Sr2FeO2F2 (I4/mmm) / PBEsol+SOC / mean density of states in a window of roughly ±0.2 eV centred on E_F: 0.330 states/eV per atom / largest on-site spin moment: 2.938 Bohr magnetons / largest single-atom μ_orb (magnitude): 0.042 Bohr magnetons
Ga2SbN2As (P3m1) / SOGGA / V/N: 17 Å3/atom
ordered In0.5Al0.5P0.75As0.25 (P3m1), keeping the Ga2Al2P3As lattice / HSE06 / computed direct gap E_g,dir: 2.191 eV
La4Mg3Ga (R-3m), uniaxial strain ε = +3% along [1-100] / HSEsol / computed band-gap energy: 0.0 eV
fergusonite lutetium tantalate (C2/c) / r2SCAN / V/N: 12 Å3/atom; vs measured: LuTaO4 (P2/c): volume 11.92 Å³/atom (diffraction)
CaAuAgGe2 (I-4m2) / PBEsol (remark: without LO-TO splitting) / ω_max(Γ): 254 1/cm
HfYB4 (Pmmm) / LDA / E_form: -0.9 eV atom⁻¹
SrCuAs (P63/mmc) / PBEsol / V/N: 22 Å3/atom
ordered Rb2Te0.5Se0.5 (P4/mmm) / PBEsol / E_form: -1.0 eV atom⁻¹
calcium telluride (P63/mmc), pressure: 1.5 GPa, input prototype: NiAs / GW (G0W0 from HSE06) / computed band-gap energy: 3.3 eV; vs measured: CaTe (Fm-3m) at ambient pressure: optical gap 4.1 eV
HfZrHgIn (I4/mmm), external pressure of 15 GPa / r2SCAN+SOC / V/N: 19 Å3/atom
MgZn2O3 (P3m1), biaxial ε_∥ = +3%, (0001) plane / HSE06 / computed direct gap E_g,dir: 2.746 eV; vs measured: MgZn2O3 (alloy, P63mc): band gap 3.99 eV (film, optical transmission)
Lu2AsBi (R-3m), biaxial ε_∥ = +2.4%, (0001) plane / HSE06 / lowest optical phonon frequency at Γ (imaginary shown as negative): 79.75 1/cm
HfW2NbSi4 (Pm) / r2SCAN / V/N: 15 Å3/atom
BaTi2N3 (Immm), keeping the CaTi2N3 lattice / r2SCAN / λ: 0.279 / electron mean free path λ (300 K): 9.074 nm
CdZn2In2O6 (R3m), external pressure of 10 GPa / Hartree-Fock / computed band-gap energy: 10.5 eV
ZnAlPSe (R3m) / HSE06 / computed band-gap energy: 2.9 eV
ordered Sn0.75Ge0.25Te (Pm) / SOGGA (remark: doubtful: the gap is so narrow that the bands may be crossed or inverted) / computed direct gap E_g,dir: 0.425 eV
Ti2Ru2C3N (Cmmm) / PET-MAD-S 1.6 (machine-learned potential) / V/N: 10 Å3/atom
ordered In0.75Ga0.25Se (Cmcm) / HISS / effective mass of electrons: 0.40 m_0
Zn2NiCu (P4/mmm) / PBEsol / computed band-gap energy: 0.0 eV
Co4Pt2Ni2Al3Si (Fmm2) / PBEsol / mean density of states in a window of roughly ±0.4 eV centred on E_F: 1.093 states/eV per atom / modulus of rigidity (Hill average): 26.54 GPa / Young's modulus (Voigt–Reuss–Hill average): 75.41 GPa / highest phonon frequency at q = 0 for the cell used in the calculation: 436.4 1/cm / largest on-site spin moment: 0.510 Bohr magnetons / excess enthalpy over a mechanical mixture of P-4m2 Co2PtNiSi2 and P-4m2 Co2PtNiAl2: -7.410 meV/atom
In2AlN3 (P3m1), -1.5% [0001] uniaxial strain, lateral dimensions fixed / AM05 / computed direct gap E_g,dir: 0.462 eV
ordered Hf0.75Ti0.25Ir (Imm2) / mBEEF / mean density of states in a window of roughly ±0.2 eV centred on E_F: 0.594 states/eV per atom